Calculated properties

Compound; Space group; System; Theory; Remark; Result; measured
PbZn4SeTe4; R3m; -; LDA; -; theoretical smallest direct gap 0.775 eV; -
FeOCl-type zirconium nitride chloride; -; -; rev-vdW-DF2; -; theoretical smallest direct gap 1.842 eV; ZrNCl (R-3m): smallest direct gap = 3.4 eV (at an unstated temperature, by optical absorption)
ZnSiN2; I-42d; +3% biaxial strain in the (110) plane; mBEEF; -; theoretical smallest direct gap 3.670 eV; -
Mg2Ge2PBi3; C2; +4.5% [001]/[010] shear strain; M11; doubtful; theoretical smallest direct gap 3.823 eV; -
GeSi2; P-3m1; +1% biaxial strain in the (0001) plane; HSE06; -; theoretical smallest direct gap 1.679 eV; -
AlGe2Sb; I-42d; +1.6% equibiaxial strain in (001), other strain components zero; HSE06; -; "theoretical smallest direct gap 0.629 eV; energy relative to the unstrained cell 5.596 meV/atom; mean in-plane stress, positive in tension 2.044 GPa"; -
indium gallium aluminum arsenide InGa2AlAs4; Amm2; -; HSE06; -; theoretical smallest direct gap 1.197 eV; -
aluminum nitride (AlN); F-43m; +2.4% [001]/[110] shear strain; WC; -; theoretical smallest direct gap 4.036 eV; AlN (F-43m): smallest direct gap = 5.93 eV (film, spectroscopic ellipsometry)
gallium aluminum phosphide Ga3AlP4; P-4m2; +1.5% biaxial strain parallel to (001); PBEsol; -; theoretical smallest direct gap 1.315 eV; -
Ga2SeS; R3m; -0.5% strain applied along the [1-100] axis; rVV10; -; theoretical smallest direct gap 0.592 eV; -
zirconium tin sulfide ZrSn2S6; R-3; -; GW (G₀W₀@r2SCAN); -; theoretical smallest direct gap 1.961 eV; -
PtZr2S4Se2; P3m1; -; SCAN; -; theoretical smallest direct gap 1.235 eV; -
Cd3Sn2SSe4; Imm2; -; r2SCANh; -; theoretical smallest direct gap 2.651 eV; -
silver aluminium sulfide (AgAlS2); P3m1; -1.5% biaxial strain parallel to (0001); HSE06; -; theoretical smallest direct gap 2.818 eV; unstrained AgAlS2 (chalcopyrite, I-42d): band gap = 3.13 eV
α-AgGaO2; R-3m; +2% uniaxial strain along [11-20], other dimensions held; DD-r2SCANH; -; theoretical smallest direct gap 3.836 eV; unstrained AgGaO2 (Pna21): band gap = 2.2 eV (powder)
LuBa2PO6; Fm-3m; -; HSE06; -; theoretical smallest direct gap 6.285 eV; -